Computed values

When rhombohedral BGaP2 [R3m] is calculated with vdW-DF-C09, the average volume per atom is 16.0 Å3/atom.

We ran HLE17 on orthorhombic GaNiPdSiSr [Pma2] and found that its N(E) within ~0.4 eV of E_F is 0.567 states/eV per atom.

We ran SevenNet-l3i5 (machine-learned potential) on trigonal Al2C2CrTa3 [P3m1] (+3% biaxial strain in the (0001) plane) and found that its strain-induced change in total energy is 21.91 meV/atom and its mean in-plane normal stress in the tension-positive convention is 8.092 GPa.

When MgZnIn2 [R-3m] is calculated with HSE06 hybrid DFT, the min. optical phonon freq. at Γ (imag. as negative) is 48.61 1/cm.

When orthorhombic La2NiSb [Pnma] is calculated with DFT (PBEsol), the computed energy band gap is 0.00 eV.

We ran r2SCAN meta-GGA on TaCoGe2 [P4/nmm] (on the lattice of HfCoGe2) and found that its computed energy band gap is 0.00 eV.

When rhombohedral GeO3Sn [R3m] is calculated with vdW-DF-cx, the average volume per atom is 14.2 Å3/atom.

When trigonal YbCl2 (ytterbium(II) chloride) [P-3m1] is calculated with HSE06+BSE, the binding energy E_bind of the lowest momentum-direct exciton is 0.882 eV, the energy of the first bright exciton is 6.035 eV and the 589 nm refractive index with excitonic contributions included is 1.819.

We ran r2SCAN+rVV10 on monoclinic MnO4Pt [C2/m] and found that its shear modulus (VRH average) is 52.15 GPa, its Young's modulus (Voigt–Reuss–Hill average) is 128.7 GPa, its maximum local spin moment is 2.976 μ_B and its Voigt-Reuss-Hill Poisson ratio ν_VRH is 0.234.

When monoclinic CdGeNSr2 [P2_1/m] (-3% biaxial strain in the (001) plane, other dimensions held) is calculated with PET-MAD-S 1.6 (machine-learned potential), the strain-induced change in total energy is 17.76 meV/atom and the mean in-plane normal stress in the tension-positive convention is -4.110 GPa.

When orthorhombic AlO4W [Cmmm] (-0.75% biaxial strain in the (001) plane) is calculated with DFT (PBEsol), the average volume per atom is 9.8 Å3/atom. Experimentally, unstrained AlO4W (C2/m) has a volume of 9.78 Å³/atom (diffraction).

We ran DFT (PBEsol) on rhombohedral ordered PbSe0.8Te0.2 [R3m] and found that its average electron effective mass is 0.35 mₑ.

We ran HISS on Zn8AlGa [C2/m] (-1.5% biaxial strain in the (001) plane) and found that its computed energy band gap is 0.00 eV.

When Zn3Bi2 [P-3m1] is calculated with HSE12s, the computed energy band gap is 0.00 eV.

When orthorhombic O9ScTa3 [Pnma] is calculated with MACE-MPA-0+D3(BJ) (machine-learned potential), the heat of formation is -3.14 eV atom⁻¹.

We ran r2SCAN meta-GGA on tetragonal Mg2S2SeZn [I4mm] and found that its strong-absorption edge at α = 10 × 10⁴ cm⁻¹ is 3.567 eV, its reflectivity at 589 nm is 22.62 %, its index of refraction at 589 nm is 2.814, its k (589 nm) is 0.027, its index of refraction at 193 nm is 2.726 and its k (193 nm) is 2.075.

We ran DD-RSH-CAM on monoclinic ordered Cd0.6Zn0.4S0.2Te0.8 [Cm] (at 3 GPa) and found that its computed energy band gap is 1.95 eV.

We ran DFT (PBEsol) on tetragonal MgRu2Ta [P4/mmm] and found that its min. optical phonon freq. at Γ (imag. as negative) is 107.6 1/cm, its reflectivity at 589 nm is 54.71 %, its k (589 nm) is 3.101 and its index of refraction at 193 nm is 1.331.

We ran DFT-LDA on NiO [I4/mmm] (spins 120° spiral) and found that its net spin moment is 0.00 μB/atom.

We ran HSE06 hybrid DFT on monoclinic Mg5S5SeSn [Pm] and found that its computed lowest direct band-gap energy E_dir is 2.756 eV.

We ran MS-PBEl on tetragonal CdMgY6Zn4 [P4/mmm] (remark: doubtful: it includes the strain energy of another functional's geometry) and found that its heat of formation is -0.33 eV atom⁻¹.

When tetragonal In2MgN4Si [I-42m] (+2.4% biaxial strain in the (001) plane) is calculated with HSE06 hybrid DFT, the computed energy band gap is 2.34 eV.

When orthorhombic AgCoInSb [Pmn2_1] (on the lattice of CoNiInSb) is calculated with DFT (PBEsol), the mean NN distance is 2.511 angstrom and the avg. NN distance at the Ag site (10 neighbors) is 2.696 angstrom.

When monoclinic C16H24F4CuN2 [C2] is calculated with DFT-LDA (remark: doubtful), the hole effective mass (harmonic mean over directions) is 8.670 mₑ.